First-principles data

compound, symmetry, system, method, remark, result, observed
cuprite-type Ag2O, -, "substitutional N impurity at the O site, 1/8 substitution", LDA, doubtful: it includes the strain energy of another functional's geometry, substitutional energy 2.68 eV, -
Hf2CN (110), "P4/mmm, No. 123", 4.6 Å thick, r²SCAN, -, electronic density of states near the Fermi level (within about 0.2 eV) 0.316 states/eV per atom, -
Heusler MnNi2Ge (110), -, 4.0 Å thick, LDA, -, work function 4.19 eV, -
In2Al2As3Sb, "Amm2, No. 38", -, PET-OMAD-S (machine-learned potential), -, bulk modulus 55 GPa, -
SrInAs, "P3m1, No. 156", -, LDA, doubtful, average ε∞ 15.12, -
Bi3SbTe6, "Cm, No. 8", -, PET-OMat-S (machine-learned potential), doubtful: it includes the strain energy of another functional's geometry, formation enthalpy -0.18 eV per atom, -
2H-LaBr2, -, "substitutional Sr impurity at the La site, 1/8 substitution", PBE+D3(BJ), -, a 4.102 Å; unit-cell parameter c 13.63 Å; avg. dopant–NN distance (6 neighbors) 3.040 Å; per-atom volume change ΔV/V0 0.994 %, -
TiWAl4, Amm2, "(010) surface, 5.8 Å film", GGA-PBE, -, work function 4.28 eV, -
HfSe2, -, "two-dimensional structure, +1% in-plane biaxial strain", GGA-PBE, -, CBM depth below vacuum 4.90 eV, -
2H-AuAlO2 (10-10), "P63/mmc, No. 194", 5.1 Å thick, GGA-PBE, -, mean nearest-neighbour (NN) spacing 1.925 Å; height difference between the highest and lowest nuclei in the film 4.294 Å; separation of the closest pair of atoms 1.834 Å, -
MnP-type ZrTe, Pnma, -, GGA-PBE, -, volume 24.6 Å³/atom, "volume = 24.20 Å³/atom (293 K, diffraction)"
W2Nb2AsP3, "Fmm2, No. 42", "neutral W monovacancy, 24 atoms/cell", GGA-PBE, -, electronic density of states near the Fermi level (within about 0.4 eV) 0.331 states/eV per atom, -